DFT results

yellow-phase cesium tin triiodide
functional: r2SCAN meta-GGA
E_form: -1.07 eV atom⁻¹

scheelite-type BaMoO4 (I41/a)
functional: vdW-DF3-opt2
E_form: -2.74 eV atom⁻¹
expt.: formation enthalpy -1550 kJ/mol (scheelite, tetragonal, powder, 298.15 K, solution calorimetry)